Simulation summary

MS0 predicts that Al4CuRu (No. 166) has a V/N of 16 Å³/atom.

r2SCAN+rVV10 predicts that Pb2AlTaO6 (Fm-3m) has a V/N of 12 Å³/atom.

HSE06 gives HfTlLiF6 (No. 149) a V/N of 18 Å³/atom.

HSE06 predicts that ZnNb5 (No. 189) has a V/N of 18 Å³/atom.

optB88-vdW gives Ni2ReTi3 (No. 123) a V/N of 14 Å³/atom.

optB88-vdW predicts that In2AuAgSe4 (No. 82) has a V/N of 29 Å³/atom.

r2SCAN+SOC gives AlAuMgCa (No. 36) a V/N of 22 Å³/atom.

AM05 predicts that beta-Nb2C has a V/N of 14 Å³/atom.

r2SCAN gives In3NAsSb (No. 8) a V/N of 26 Å³/atom.

PBEsol gives half-Heusler TiIrSb (F-43m) (+1.2% uniaxial strain along [110]) a V/N of 19 Å³/atom.

HISS gives RhZnF6 (No. 148) (biaxial ε_∥ = +2.4%, (0001) plane) a V/N of 13 Å³/atom.

r2SCAN predicts that AlN (No. 225) (biaxial ε_∥ = -1.2%, (001) plane) has a V/N of 8 Å³/atom. As measured, unstrained AlN (P63mc) has a volume of 10.43 Å³/atom (diffraction).

SCAN gives AuTi6Te2 (No. 189) a V/N of 18 Å³/atom.

r2SCAN gives NbAlO4 (No. 30) a V/N of 10 Å³/atom.

r2SCAN predicts that Ge4PbC3 (No. 156) has a V/N of 16 Å³/atom.

PBEsol gives SnAg5 (No. 10) a V/N of 18 Å³/atom.

PBEsol predicts that MoW2TaSi8 (No. 47) has a V/N of 14 Å³/atom.

r2SCAN predicts that GaTaB (No. 11) has a V/N of 13 Å³/atom.

GFN1-xTB (tight binding) predicts that zinc-blende BAs (+1.5% axial strain in the [001] direction) has a V/N of 13 Å³/atom. Measurements on unstrained BAs (F-43m) find a volume of 13.63 Å³/atom (diffraction).

PBEsol gives SnCuPtMg (No. 216) a V/N of 16 Å³/atom.

r2SCAN+rVV10 gives AuI (No. 164) a V/N of 31 Å³/atom. Experimentally, AuI (P42/ncm) has a volume of 32.48 Å³/atom (diffraction).

PBEsol gives In7PAs6 (No. 160) (+1% axial strain in the [11-20] direction) a V/N of 28 Å³/atom.

r2SCAN predicts that HfAg5 (P-62m) has a V/N of 18 Å³/atom.

MS1 gives A15 SnV3 (No. 223) (biaxial ε_∥ = +1%, (001) plane) a V/N of 15 Å³/atom. When unstrained SnV3 (Pm-3n) is measured, the volume is 15.35 Å³/atom (diffraction).